Computed values

cubic Er4Ni7Ga6 (Im-3m) by GGA-PBE -> a-axis length 8.178 angstrom
tetragonal BaCaRuO4 (I4mm), biaxially strained by -3% in the (001) plane by GGA-PBEsol -> a-axis length 3.743 angstrom, unit-cell parameter c 13.02 angstrom, mass density 6.238 g cm⁻³, average nearest-neighbor distance ⟨dNN⟩ 2.113 angstrom, shortest bond length from Ru to its first coordination sphere 1.874 angstrom, d_max from Ru to its first coordination shell 2.179 angstrom
tetragonal CeCu2Ge2 (I4/mmm), biaxially strained by +2.25% in the (001) plane by GGA-PBE -> a-axis length 4.258 angstrom, unit-cell parameter c 9.980 angstrom, mass density 7.570 g cm⁻³, average nearest-neighbor distance ⟨dNN⟩ 2.626 angstrom, shortest bond length from Ce to its first coordination sphere 3.259 angstrom, d_max from Ce to its first coordination shell 3.280 angstrom [measured: unstrained CeCu2Ge2 (I4/mmm): a = 4.17, c = 10.21 Å (X-ray powder diffraction at room temperature)]
LaCuO3 (R-3c) by r²SCAN -> a-axis length 5.496 angstrom, unit-cell parameter c 13.16 angstrom, mass density 7.247 g cm⁻³, average nearest-neighbor distance ⟨dNN⟩ 2.053 angstrom, shortest interatomic distance involving Cu 1.949 angstrom [measured: a = 5.499, c = 13.217 Å (trigonal)]
pyrite-type RuS2 by r²SCAN -> a-axis length 5.630 angstrom, mass density 6.148 g cm⁻³, average nearest-neighbor distance ⟨dNN⟩ 2.240 angstrom, shortest bond length from S to its first coordination sphere 2.181 angstrom, d_max from S to its first coordination shell 2.360 angstrom [measured: a = 5.57 Å (C2 (pyrite type)), density = 6.248 g/cm³ (pyrite, 298 K, X-ray diffraction)]
hexagonal SrTiO3 (P63/mmc), biaxially strained by +2.4% in the (0001) plane by GGA-PBEsol -> a-axis length 5.683 angstrom, unit-cell parameter c 13.50 angstrom, mass density 4.841 g cm⁻³, average nearest-neighbor distance ⟨dNN⟩ 2.088 angstrom, shortest bond length from Ti to its first coordination sphere 1.911 angstrom, d_max from Ti to its first coordination shell 2.015 angstrom [measured: unstrained SrTiO3 (tausonite, cubic perovskite, Pm-3m): density = 5.12 g/cm³]
rutile HfO2, biaxially strained by +3.6% in the (001) plane by GGA-PBE -> a-axis length 5.034 angstrom, unit-cell parameter c 3.162 angstrom, mass density 8.721 g cm⁻³, average nearest-neighbor distance ⟨dNN⟩ 2.101 angstrom, shortest bond length from Hf to its first coordination sphere 2.101 angstrom, d_max from Hf to its first coordination shell 2.176 angstrom [measured: unstrained HfO2 (phase not stated): density = 10.108 g/cm³ (X-ray diffraction)]
rhombohedral MgCdSn2O6 (R3), biaxially strained by +1% in the (0001) plane by GGA-PBEsol -> a-axis length 5.451 angstrom, unit-cell parameter c 14.30 angstrom, mass density 6.364 g cm⁻³, average nearest-neighbor distance ⟨dNN⟩ 2.081 angstrom, shortest bond length from Mg to its first coordination sphere 2.094 angstrom, d_max from Mg to its first coordination shell 2.207 angstrom
trigonal Ga2AsBi (P3m1), +2% uniaxial deformation along [1-100] by GGA-PBE -> a-axis length 4.359 angstrom, unit-cell parameter c 7.092 angstrom, mass density 6.110 g cm⁻³, average nearest-neighbor distance ⟨dNN⟩ 2.585 angstrom, shortest bond length from Ga to its first coordination sphere 2.518 angstrom, d_max from Ga to its first coordination shell 2.785 angstrom
orthorhombic Sr2Zr2P3Cl3 (Amm2), pressurized to 0.5 GPa by GGA-PBE -> a-axis length 6.139 angstrom, unit-cell parameter b 6.218 angstrom, unit-cell parameter c 12.90 angstrom, mass density 3.757 g cm⁻³, average nearest-neighbor distance ⟨dNN⟩ 2.664 angstrom, shortest bond length from P to its first coordination sphere 2.281 angstrom
WTiS3Se (P3m1), at 3 GPa by rev-vdW-DF2 -> a-axis length 3.278 angstrom, unit-cell parameter c 11.55 angstrom, mass density 6.285 g cm⁻³, average nearest-neighbor distance ⟨dNN⟩ 2.430 angstrom, shortest bond length from S to its first coordination sphere 2.393 angstrom, d_max from S to its first coordination shell 2.418 angstrom
HfTi3O8 (Immm), +3.6% biaxial strain in the (001) plane by r²SCAN -> a-axis length 6.272 angstrom, unit-cell parameter b 6.797 angstrom, unit-cell parameter c 6.531 angstrom, mass density 5.369 g cm⁻³, average nearest-neighbor distance ⟨dNN⟩ 2.003 angstrom, shortest bond length from Ti to its first coordination sphere 1.980 angstrom
Sr2ZrNbO6 (P4/mmm) by r²SCAN -> a-axis length 4.091 angstrom, unit-cell parameter c 8.198 angstrom, mass density 5.512 g cm⁻³, average nearest-neighbor distance ⟨dNN⟩ 2.201 angstrom
Ba3SiS (P3m1), at 2 GPa by GGA-PBEsol -> a-axis length 4.912 angstrom, mass density 4.710 g cm⁻³, average nearest-neighbor distance ⟨dNN⟩ 3.151 angstrom
trigonal GaBP2 (P3m1) by GGA-PBEsol -> a-axis length 3.488 angstrom, unit-cell parameter c 5.911 angstrom, mass density 3.799 g cm⁻³, average nearest-neighbor distance ⟨dNN⟩ 2.075 angstrom
orthorhombic GaNbO4 (Pmc21) by GGA-PBEsol -> a-axis length 3.513 angstrom, unit-cell parameter b 9.700 angstrom, unit-cell parameter c 5.643 angstrom, mass density 3.915 g cm⁻³, average nearest-neighbor distance ⟨dNN⟩ 1.832 angstrom, shortest bond length from O to its first coordination sphere 1.765 angstrom
tetragonal LiCuIn2Se4 (I-4) by GGA-PBE -> a-axis length 5.929 angstrom, unit-cell parameter c 11.90 angstrom, mass density 4.892 g cm⁻³, average nearest-neighbor distance ⟨dNN⟩ 2.511 angstrom, shortest bond length from Se to its first coordination sphere 2.449 angstrom, d_max from Se to its first coordination shell 2.647 angstrom
AuCu3-type ScIn3 (Pm-3m) by r²SCAN -> a-axis length 4.497 angstrom, mass density 7.109 g cm⁻³, average nearest-neighbor distance ⟨dNN⟩ 3.180 angstrom, shortest bond length from In to its first coordination sphere 3.180 angstrom, d_max from In to its first coordination shell 3.180 angstrom [measured: a = 4.477 Å (Cu3Au type)]
trigonal Ga4TeSeS2 (P3m1) by rVV10 -> a-axis length 3.841 angstrom, unit-cell parameter c 15.91 angstrom, mass density 4.489 g cm⁻³, average nearest-neighbor distance ⟨dNN⟩ 2.479 angstrom, shortest bond length from S to its first coordination sphere 2.430 angstrom, d_max from S to its first coordination shell 2.434 angstrom
orthorhombic Re3Fe3Pt2 (Amm2), -3% uniaxial deformation along [001] by GGA-PBEsol -> a-axis length 4.252 angstrom, unit-cell parameter b 5.463 angstrom, unit-cell parameter c 8.967 angstrom, mass density 17.80 g cm⁻³, average nearest-neighbor distance ⟨dNN⟩ 2.512 angstrom, shortest bond length from Pt to its first coordination sphere 2.556 angstrom
HfPtSi4 (Amm2), at 4 GPa by GGA-PBE -> a-axis length 4.341 angstrom, unit-cell parameter b 3.486 angstrom, unit-cell parameter c 11.93 angstrom, mass density 8.939 g cm⁻³, average nearest-neighbor distance ⟨dNN⟩ 2.578 angstrom
Mn3Co6Ga2Ge (P-3m1), -4.5% uniaxial strain along [11-20] by GGA-PBE -> a-axis length 4.070 angstrom, unit-cell parameter c 9.990 angstrom, mass density 8.781 g cm⁻³, average nearest-neighbor distance ⟨dNN⟩ 2.426 angstrom, shortest bond length from Ge to its first coordination sphere 2.421 angstrom, d_max from Ge to its first coordination shell 2.498 angstrom
monoclinic IrPtGeSi (Pm), biaxially strained by -1.5% in the (001) plane by GGA-PBE -> a-axis length 5.458 angstrom, unit-cell parameter b 3.585 angstrom, unit-cell parameter c 6.309 angstrom, mass density 13.13 g cm⁻³, average nearest-neighbor distance ⟨dNN⟩ 2.432 angstrom, shortest bond length from Si to its first coordination sphere 2.397 angstrom
monoclinic GeBiSbTe4 (C2/m), biaxially strained by -1% in the (010) plane by r²SCAN -> a-axis length 26.46 angstrom, unit-cell parameter b 4.342 angstrom, unit-cell parameter c 7.450 angstrom, mass density 7.127 g cm⁻³, average nearest-neighbor distance ⟨dNN⟩ 2.994 angstrom, shortest bond length from Ge to its first coordination sphere 2.924 angstrom